Simulation summary

With PBEsol, we obtain for cubic NaTaO3 [Pm-3m] (+3% biaxial strain in the (001) plane) (remark: doubtful) a conduction-band effective mass of 0.40 m0.
With PET-OMat-S (machine-learned potential), we obtain for BaSrAl7Ge [P4mm] a mean atomic volume of 22.9 Å3/atom.
With PBE, we obtain for tetragonal Na₃BiO₄ [I4̄2m] an elastic stiffness c33 of 48.97 GPa, an elastic stiffness c44 of 24.24 GPa, a Poisson's ratio (Hill) of 0.340, a polycrystalline longitudinal sound velocity of 3.822 km s⁻¹, an aggregate shear-wave velocity VS of 1.881 km s⁻¹ and a Debye temperature from elastic constants of 241.6 K.
Calculations on CuGa2SnN4 [P-6m2] with PBEsol yield a density of electronic states g(E) within roughly 0.2 eV on either side of the Fermi level of 0.212 states/eV per atom.
With PBE, we obtain for orthorhombic TaWN₂ [Pmm2] (ε_biax = +3% in the (010) plane) a longest Ta–neighbour distance in the first coordination sphere of 2.284 Å and a lattice strain perpendicular to the (010) planes of -1.678 %.
Calculations on InGa3Se2S2 [P3m1] (at 1.5 GPa) with HSE06@PBE yield a calculated E_gap of 1.73 eV.
Calculations on orthorhombic titanium orthosilicate (TiSiO₄) [Cmmm] with revTPSS yield a harmonic mean of the directional hole effective masses of 1.721 m0.
Calculations on monoclinic BiVTe₄ [C2/m] with PBEsol yield a mean atomic volume of 28.2 Å3/atom.
With PET-OMat-S (machine-learned potential), we obtain for CuAu-type InGaAs₂ a lowest optical-branch frequency at the BZ center (negative for an imaginary mode) of 53.25 cm⁻¹.
With PET-OMat-S (machine-learned potential), we obtain for rhombohedral SiGe [R3̄m] a mean atomic volume of 22.0 Å3/atom.
As measured, ZnTe (F-43m) has a shear modulus of 23.5 GPa and a Young's modulus of 61.1 GPa. With PBEsol+D3(BJ), we obtain for wurtzite zinc telluride a shear modulus (VRH average) of 19.92 GPa, an E_VRH of 53.24 GPa, an elastic stiffness c11 of 83.62 GPa, an elastic stiffness c12 of 44.80 GPa and an elastic stiffness c13 of 33.70 GPa.
As measured, HgGa2S4 (I-4) has a volume of 22.21 Å³/atom (diffraction). Calculations on orthorhombic mercury thiogallate (HgGa₂S₄) [Aem2] with PBEsol yield a mean atomic volume of 22.1 Å3/atom.
Calculations on monoclinic InGaAl₂O₆ [Cm] (ε_biax = -3% in the (010) plane) with HSE06 yield a calculated lowest direct band-gap energy E_dir of 5.050 eV.
Calculations on cubic Zr₃Sn [Fm3̄m] (in the Ti₃Sn lattice) with r2SCAN yield a density of electronic states g(E) within roughly 0.2 eV on either side of the Fermi level of 1.082 states/eV per atom and a mean carrier speed at the Fermi energy of 3.106 10⁵ m/s.
Calculations on cubic Os₄AlGaO₈ [F4̄3m] with LDA+U yield a density of electronic states g(E) within roughly 0.4 eV on either side of the Fermi level of 0.682 states/eV per atom, a spin polarisation in the vicinity of the Fermi level of -10.44 % and a largest on-site spin moment of 0.453 μB.
Calculations on monoclinic Ir₂CoNiSi₄ [Pm] with MACE-MPA-0 (machine-learned potential) yield a shear modulus (VRH average) of 88.01 GPa and an E_VRH of 228.7 GPa.